DFT results

## rock-salt lanthanum phosphide
PBEsol results
volume: 26.7 Å³ per atom
observed: volume = 27.34 Å³/atom (diffraction)

## orthorhombic lead fluoride
WC results
volume: 15.8 Å³ per atom
observed: volume = 15.91 Å³/atom (diffraction)

## anatase titanium dioxide
LDA results
volume: 11.0 Å³ per atom
observed: volume = 11.36 Å³/atom (diffraction)

## orthorhombic KBiHf2O6 (space group Pmm2, No. 25), +3% uniaxial strain along [100]
PBEsol results
volume: 14.1 Å³ per atom

## MnZnOS (space group P3m1), -0.75% uniaxial strain along [0001]
PBE results
volume: 16.7 Å³ per atom

## cubic La2CuHfS6 (space group Fm-3m, No. 225)
PBEsol results
volume: 21.0 Å³ per atom

## Si3Ge2Sn (space group P3m1), -1% uniaxial strain along [0001]
CHGNet 0.3.0 (machine-learned potential) results
volume: 23.6 Å³ per atom

## rhombohedral ordered Cd3As1.5P0.5 (space group R-3m, No. 166)
LDA results
volume: 24.2 Å³ per atom

## orthorhombic Sr2HfTiO6 (space group Amm2, No. 38)
r2SCAN results
volume: 13.1 Å³ per atom

## monoclinic ordered Cd0.75Zn0.25Se (space group Pm, No. 6), +0.8% uniaxial strain along [100]
PBEsol results
volume: 26.8 Å³ per atom

## tetragonal Y2Ag2V3O10 (space group I4/mmm, No. 139)
PBE+U results
volume: 12.7 Å³ per atom

## trigonal Sn2SiGe3 (space group P3m1, No. 156)
PET-MAD-S 1.6 (machine-learned potential) results
volume: 26.4 Å³ per atom

## HgBe3S2Se2 (space group Pmm2), +2% biaxial strain in the (010) plane
PBEsol results
volume: 18.5 Å³ per atom

## KLuS2 (space group R-3m)
PET-MAD-S 1.6 (machine-learned potential) results
volume: 24.5 Å³ per atom
observed: volume = 24.61 Å³/atom (301 K, diffraction)

## hexagonal ordered W0.75Mo0.25S2 (space group P-6m2, No. 187)
PET-OMat-S+D3(BJ) (machine-learned potential) results
volume: 17.6 Å³ per atom

## tetragonal chromium niobate (space group I41md, No. 109)
PBE+U results
volume: 11.4 Å³ per atom

## SiO2 (space group P6222), +3% uniaxial strain along [0001]
PBEsol results
volume: 14.1 Å³ per atom
observed: unstrained SiO2 (P6222): volume = 13.23 Å³/atom (diffraction)

## trigonal In6P5As (space group P3m1, No. 156)
GFN1-xTB (tight binding) results
volume: 26.8 Å³ per atom

## pre-perovskite PbTiO3 (space group I4/m)
CHGNet 0.3.0 (machine-learned potential) results
volume: 15.4 Å³ per atom
observed: volume = 14.65 Å³/atom (293 K, diffraction)

## Ta3NbWMo3 (space group Cmm2)
AM05 results
volume: 16.3 Å³ per atom

## orthorhombic titanium nitride bromide (space group Cmmm, No. 65), at 6 GPa
r2SCAN results
volume: 15.5 Å³ per atom
observed: TiNBr (Pmmn) at ambient pressure: volume = 18.26 Å³/atom (diffraction)

## antiperovskite Fe3AlC
r2SCAN results
remark: doubtful
volume: 10.9 Å³ per atom

## rhombohedral ScInGa2O6 (space group R3, No. 146)
PBE results
volume: 11.3 Å³ per atom

## orthorhombic Ag2AuSn (space group Pmm2, No. 25)
PBEsol results
volume: 18.2 Å³ per atom

## delafossite ScAgO2 (space group R-3m)
SevenNet-l3i5 (machine-learned potential) results
volume: 14.2 Å³ per atom

## tetragonal Nb2S5 (space group I4/mmm, No. 139)
PBE results
volume: 34.6 Å³ per atom

## orthorhombic MgZnH3F (space group Amm2, No. 38)
PBEsol results
volume: 9.8 Å³ per atom

## cubic perovskite strontium stannate, -2% uniaxial strain along [111]
rigid-ion Morse (force field) results
volume: 13.3 Å³ per atom
observed: unstrained SrSnO3 (Pnma): volume = 13.13 Å³/atom (diffraction)

## tetragonal RuCoNiSi6 (space group I4mm, No. 107)
SCAN results
volume: 13.3 Å³ per atom

## NiFe (space group R-3m), +1% biaxial strain in the (0001) plane
EAM (force field) results
volume: 10.8 Å³ per atom
observed: unstrained NiFe (P4/mmm): volume = 11.49 Å³/atom (diffraction)

## cubic copper manganese antimonide (space group F-43m, No. 216)
PBEsol results
remark: not the ground state
volume: 17.8 Å³ per atom

## Zr2SSe3 (space group P3m1)
PBE+D3(BJ) results
volume: 23.7 Å³ per atom